Computed values

formula  symmetry  case  theory  remark  result  measured
BaIrF6  R-3m  -  SevenNet-l3i5 (machine-learned potential)  without LO-TO splitting  ω_max(Γ) 576 cm-1  -
wurtzite ZnO  P63mc  -  SevenNet-l3i5 (machine-learned potential)  -  cell volume per atom 12.4 Å3/atom  volume = 11.90 Å³/atom (293 K, diffraction)
HgZnAg2Cs2Se4  C222  -  rMS-RPBEl  -  direction-averaged hole mass mh (harmonic mean) 0.553 m0  -
SnPdAg2Mg2  Cm  -  BEEF-vdW  doubtful: it includes the strain energy of another functional's geometry  mixing energy relative to Mg2Pd3Sn and Mg2Ag3Sn in the P-3m1 structure -8.205 meV atom⁻¹  -
manganese telluride (MnTe)  Cmc2_1  uniaxially strained by +2.4% along [100]  optB88-vdW+U  -  largest single-site spin moment (m_max) 4.537 μB; E(ε) − E(0) 1.699 meV atom⁻¹; uniaxial tensile stress (negative in compression) 0.696 GPa  unstrained MnTe (NiAs type, P63/mmc): ordered moment = 5 μB (for Mn)
ScAlN2  C2/m  -  HSE06+BSE  -  index of refraction at 589 nm (excitons included) 2.529  -
TiCrRu2Ir4  P4/mmm  -  revTPSS  doubtful: it includes the strain energy of another functional's geometry  ΔHf -0.34 eV/atom  -
GaInCu2O4  P-6m2  -  GGA-PBEsol  -  cell volume per atom 12.3 Å3/atom  -
Zr2Mo3Cr  R-3m  -  r2SCAN meta-GGA  -  density of states N(E) averaged over approximately EF ± 0.4 eV 0.641 states/eV per atom; highest zone-center phonon frequency of the computed cell 325.9 cm-1  -
cubic lithium antimonide  -  [110]–[001] shear strain: +1.2%  DFT-LDA  -  calculated lowest direct band-gap energy E_dir 2.296 eV  Li3Sb (Fm-3m): smallest direct gap = 3.1 eV (film, optical)
1T-HfSe2  P-3m1  +0.75% biaxial strain in the (0001) plane  DFT-LDA  doubtful: the gap is so narrow that the bands may be crossed or inverted  calculated lowest direct band-gap energy E_dir 1.147 eV  unstrained HfSe2 (1T, P-3m1): smallest direct gap = 2.02 eV (reflectivity)
ordered Cs0.2Rb0.8I  Immm  -  TASK  -  direction-averaged hole mass mh (harmonic mean) 1.737 m0  -
TaLaSr2O6  R-3  -  r2SCAN meta-GGA  -  average electron effective mass 0.72 m0  -
GaIn4AsP4  Imm2  -  r2SCAN meta-GGA  without LO-TO splitting  ω_max(Γ) 343 cm-1  -
YMgNO  P4/mmm  -  DFT-LDA  -  calculated lowest direct band-gap energy E_dir 0.914 eV  -
IrTi  Cmmm  +0.75% (001) biaxial strain  r2SCAN meta-GGA  -  density of states N(E) averaged over approximately EF ± 0.2 eV 0.649 states/eV per atom; avg. Fermi velocity vF 3.664 10⁵ m/s; E(ε) − E(0) 2.560 meV atom⁻¹; mean in-plane stress σ∥ (positive = tensile) 3.579 GPa  -
Al4BP5  R3m  -  GGA-PBEsol  -  lowest zone-center optical phonon frequency (negative if imaginary) 70.21 cm-1  -
FeSi-type AlPt  -  +0.8% (111) biaxial strain  CHGNet 0.3.0 (machine-learned potential)  without LO-TO splitting  ω_max(Γ) 277 cm-1  -
YAsO3  R3m  -  HSE06 hybrid DFT  -  ΔHf -2.55 eV/atom  -
B4P2AsSb  P-4m2  -  GGA-PBEsol  doubtful  εs 10.6  -
Pb2RbCsSTe2  Cm  [001]–[010] shear strain: +1.8%  r²SCANh  -  calculated lowest direct band-gap energy E_dir 1.965 eV  -
rubidium hexafluorotantalate (RbTaF6)  Fm-3m  -  HSE06 hybrid DFT  -  calculated energy gap 8.81 eV  -
BiAg3S2Te2  C2  -  DFT-LDA  -  density of states N(E) averaged over approximately EF ± 0.2 eV 0.620 states/eV per atom  -
CdSiAsN  I2_12_12_1  -  r2SCAN meta-GGA  -  calculated energy gap 0.00 eV  -
Sb2O3  P21/c  -2.4% biaxial strain in the (010) plane  rVV10  -  cell volume per atom 16.6 Å3/atom  unstrained Sb2O3 (Fd-3m): volume = 17.17 Å³/atom (diffraction)
BaAg2SnS2Se2  C2  +2% biaxial strain in the (001) plane, other dimensions held  DD-PBE0  -  calculated lowest direct band-gap energy E_dir 1.973 eV  -
PdTi6Sb  Pm-3  -  MACE-MPA-0 (machine-learned potential)  -  G_Hill 53.65 GPa; Young's modulus E in the Hill approximation 143.7 GPa; second-order elastic constant C11 227.9 GPa; second-order elastic constant C12 108.7 GPa; second-order elastic constant C44 50.02 GPa; ν_VRH 0.339  -
orthorhombic cesium lead bromide  -  uniaxially strained by -2.4% along [100]  PET-OMAD-S+D3(BJ) (machine-learned potential)  -  E(ε) − E(0) 0.957 meV atom⁻¹; uniaxial tensile stress (negative in compression) -0.381 GPa  -
ZrPbAg2S2Se2  C2  -  r2SCAN meta-GGA  -  direction-averaged hole mass mh (harmonic mean) 0.481 m0; G_Hill 6.16 GPa; Young's modulus E in the Hill approximation 17.04 GPa; ν_VRH 0.383; longitudinal sound velocity vl (polycrystalline) 2.360 km s⁻¹  -
Te4As3PI4  P3m1  -  DFT-LDA  -  cell volume per atom 29.3 Å3/atom  -
Ti2HfGeO8  Imm2  -  HSE06 hybrid DFT  -  cell volume per atom 10.6 Å3/atom  -
InAl4N4Sb  R3m  -  LAK  doubtful: it includes the strain energy of another functional's geometry  ΔHf -0.82 eV/atom  -